First-principles data

PBE+D3 run on NaMgF3 (space group Pnma) finished: conduction-band effective mass = 0.53 m_0
PBE run on HfZr2O6 (space group Immm) finished: unit-cell edge length a = 3.608 angstrom, lattice parameter b = 5.103 angstrom, unit cell dimension c = 10.82 angstrom, mass density = 7.613 g/cm³, mean nearest-neighbor separation = 2.202 angstrom
r²SCAN run on tetragonal Cu2SrO2 (space group I41/amd), +2% biaxial strain in the (110) plane, other dimensions held finished: ΔE vs. the undeformed cell = 7.317 meV per atom, average in-plane stress (tensile positive) = 4.085 GPa
r2SCAN+rVV10 run on trigonal Sn2TiS6 (space group P-3m1) finished: calculated minimum direct band gap = 0.798 eV
PBEsol run on orthorhombic CdPbSSe (space group Pmm2), on the lattice of PbZnSSe finished: hole effective mass m_h* harmonically averaged over directions = 0.573 m_0
PET-MAD-S 1.6 (machine-learned potential) run on rhombohedral Zn3CdMgS5 (space group R3m) finished: average volume per atom = 21.3 Å³ per atom
PET-OMAD-S (machine-learned potential) run on rhombohedral Pb5Sn2Si (space group R3m) (remark: without LO-TO splitting) finished: highest optical phonon frequency at Γ = 287 cm⁻¹
SevenNet-0 (machine-learned potential) run on TiCoCu2Al8 (space group P422) finished: elastic stiffness constant C44 = 12.69 GPa, ν_H = 0.440, polycrystalline longitudinal elastic wave velocity v_l = 5.280 km/s, aggregate shear-wave velocity V_S = 1.727 km/s, Θ_D (elastic) = 236.9 K
PBE run on cubic ZrTiBa2O6 (space group Fm-3m) finished: enthalpy of formation = -3.17 eV per atom
PBE run on tetragonal NiTm2BaSe5 (space group I4/mcm) finished: average volume per atom = 24.3 Å³ per atom
LDA run on CdCl2 (space group Pnnm) finished: average volume per atom = 23.0 Å³ per atom [experiment: CdCl2 (R-3m): volume 24.94 Å³/atom (diffraction)]
SCAN run on tetragonal WAlGaO6 (space group P-421m) finished: hole effective mass m_h* harmonically averaged over directions = 1.716 m_0
PBE+D3(BJ) run on NaCl-type sodium hydride (remark: doubtful; without LO-TO splitting) finished: highest optical phonon frequency at Γ = 634 cm⁻¹ [experiment: highest zone-centre phonon 500.3 cm⁻¹ (powder, zone-centre TO phonon)]
PBEsol run on monoclinic ZnCd3Te2Se2 (space group Pm) finished: hole effective mass m_h* harmonically averaged over directions = 0.142 m_0
PBEsol run on molybdenum(IV) sulfide, ultrathin sheet finished: E_vac − E_CBM = 4.12 eV
MACE-MPA-0 (machine-learned potential) run on tetragonal TaTiBa2O6 (space group P4/mmm), -2.25% biaxial strain in the (001) plane finished: ΔE vs. the undeformed cell = 14.57 meV per atom, average in-plane stress (tensile positive) = -7.814 GPa
r2SCAN+rVV10 run on hexagonal NbTa2N3 (space group P-6), -0.5% biaxial strain in the (10-10) plane (remark: doubtful) finished: density of states N(E) averaged over approximately E_F ± 0.2 eV = 0.091 states/eV per atom
r²SCAN run on tetragonal HfSnO2S (space group P4/mmm), at 6 GPa finished: volume strain ε_V = -4.316 %
PBE run on monoclinic CuAgGeSe3 (space group Cm) finished: unit-cell edge length a = 13.49 angstrom, lattice parameter b = 4.112 angstrom, unit cell dimension c = 5.858 angstrom, mass density = 5.451 g/cm³, mean nearest-neighbor separation = 2.450 angstrom, angle β between the conventional lattice vectors a and c = 115.6 degrees
GFN1-xTB (tight binding) run on tetragonal ordered Ge0.75Si0.25 (space group P-4m2) finished: lowest optical phonon frequency at Γ (imaginary shown as negative) = 70.06 cm⁻¹
PBE run on GaAlN2 (space group P3m1) finished: energy relative to the Pmn21 phase = 3.49 meV per atom
PBEsol run on L12 AgAu3 (space group Pm-3m) finished: enthalpy of formation = -0.05 eV per atom
PBE run on tetragonal SnTiPb2O6 (space group P4/mmm) finished: average volume per atom = 13.2 Å³ per atom
PBE run on cobalt dichloride, ultrathin sheet finished: E_vac − E_CBM = 5.92 eV